DFT results

| Formula | Space group | System | Functional | Cell volume per atom [Å^3/atom] | experiment |
|---|---|---|---|---|---|
| CaMg3H4N4 | P2 | - | TM | 10.3 | - |
| ordered Sn0.75Ge0.25O2 | P-4m2 | -2% biaxial strain in the (110) plane | rigid-ion Morse (force field) | 12.2 | - |
| Sc6Sn2N | P-3m1 | - | r2SCAN | 20.1 | - |
| BaGeF6 | R-3 | - | optPBE-vdW | 15.5 | BaGeF6 (R-3m): volume 13.63 Å³/atom (diffraction) |